{"formula": "Ag4PdSr", "sg": "P-6m2", "case": "(10-10) biaxial strain, ε = -3%", "xc": "hybrid DFT (HSE06)", "V/N [Å³/atom]": 20.7}
{"formula": "Ga4AlPAs4", "sg": "R3m", "case": "-1.5% biaxial strain in the (0001) plane", "xc": "DFT (r2SCAN)", "V/N [Å³/atom]": 21.8}
{"formula": "PdK2Cl4", "sg": "P4/mmm", "xc": "DFT (LDA)", "V/N [Å³/atom]": 25.9, "measured": "volume 28.77 Å³/atom (diffraction)"}
{"formula": "Sc4BiSb3Te4", "sg": "I4mm", "xc": "HISS", "V/N [Å³/atom]": 27.4}
{"formula": "ZnIr2Zr", "sg": "P4/mmm", "case": "(110) biaxial strain, ε = +1.5%", "xc": "PET-OMat-S (machine-learned potential)", "V/N [Å³/atom]": 16.1}
{"formula": "Al6Zn2Co", "sg": "P-62m", "xc": "DFT (r2SCAN)", "V/N [Å³/atom]": 14.7}
{"formula": "hexagonal ZrO", "sg": "P-62m", "xc": "MACE-MPA-0 (machine-learned potential)", "V/N [Å³/atom]": 13.1, "measured": "ZrO (Fm-3m): volume 12.33 Å³/atom (diffraction)"}
{"formula": "AlMgSr2", "sg": "P4mm", "xc": "hybrid DFT (HSE06)", "V/N [Å³/atom]": 34.9}
{"formula": "BiSeO", "sg": "I4/mmm", "case": "at a pressure of 6 GPa", "xc": "hybrid DFT (HSE06)", "V/N [Å³/atom]": 19.2}
{"formula": "Y2HfN3", "sg": "I4/mmm", "xc": "rMS-RPBEl", "V/N [Å³/atom]": 13.6}
{"formula": "AlAu2Pd2", "sg": "I4/mmm", "xc": "PET-OMAD-S (machine-learned potential)", "V/N [Å³/atom]": 15.2}
{"formula": "Y2BaO2", "sg": "I4/mmm", "xc": "LAK", "V/N [Å³/atom]": 30.1}
{"formula": "Ti2CuAl2", "sg": "I4mm", "xc": "vdW-DF3-opt2", "V/N [Å³/atom]": 14.9}
{"formula": "RuMnCo2Sc2Ge4", "sg": "C222", "xc": "DFT (LDA)", "remark": "not the ground state; doubtful", "V/N [Å³/atom]": 14.9}
{"formula": "GaNaSe2", "sg": "I4/mcm", "xc": "DFT (r2SCAN)", "V/N [Å³/atom]": 23.2}
{"formula": "Pd3Co", "sg": "P4/mmm", "case": "(001) biaxial strain, ε = -1%", "xc": "MEAM (force field)", "V/N [Å³/atom]": 13.7}
{"formula": "PbRhIrTi", "sg": "I-4m2", "xc": "DFT (r2SCAN)", "V/N [Å³/atom]": 16.3}
{"formula": "Ag2K2Rb2AsP", "sg": "Pm", "xc": "PET-MAD-S 1.6 (machine-learned potential)", "V/N [Å³/atom]": 30.5}
{"formula": "Sc2CO", "sg": "R-3m", "xc": "DFT (r2SCAN)", "V/N [Å³/atom]": 13.5}
{"formula": "K2NiF4-type Ca2SiO4", "case": "(100) biaxial strain, ε = +2%", "xc": "rev-vdW-DF2", "V/N [Å³/atom]": 11.1, "measured": "unstrained Ca2SiO4 (P21/c): volume 12.24 Å³/atom (diffraction)"}
{"formula": "W3Ta2CN4", "sg": "P3m1", "xc": "DFT (PBEsol)", "V/N [Å³/atom]": 10.3}
{"formula": "B2NP", "sg": "P-4m2", "case": "+2% uniaxial strain parallel to [001]", "xc": "GFN1-xTB (tight binding)", "V/N [Å³/atom]": 9.0}
{"formula": "Ti2TaAl", "sg": "Fm-3m", "xc": "LAK", "V/N [Å³/atom]": 17.2}
{"formula": "BeTe", "sg": "P4_2/mnm", "xc": "DFT (r2SCAN)", "V/N [Å³/atom]": 23.8}
{"formula": "V2ZrN3", "sg": "P4/mmm", "xc": "DFT (r2SCAN)", "V/N [Å³/atom]": 10.3}
{"formula": "COS", "sg": "R3m", "xc": "optPBE-vdW", "V/N [Å³/atom]": 21.6}
{"formula": "CuAcF6", "sg": "C2/m", "case": "at a pressure of 7.5 GPa", "xc": "SevenNet-0 (machine-learned potential)", "V/N [Å³/atom]": 12.1}
{"formula": "InGaAs2", "sg": "Cm", "xc": "HISS", "V/N [Å³/atom]": 25.0}
{"formula": "AlLiCs2Cl6", "sg": "Fm-3m", "xc": "hybrid DFT (HSE06)", "V/N [Å³/atom]": 26.1}
{"formula": "β-GaS", "sg": "P63/mmc", "xc": "vdW-DF-C09", "V/N [Å³/atom]": 21.5, "measured": "volume 21.57 Å³/atom (diffraction)"}
{"formula": "Cd2BeS3", "sg": "Cmc2_1", "xc": "DFT (r2SCAN)", "V/N [Å³/atom]": 21.0}
{"formula": "In2PAs", "sg": "R3m", "case": "(0001) biaxial strain, ε = +1%", "xc": "MS1", "V/N [Å³/atom]": 27.8}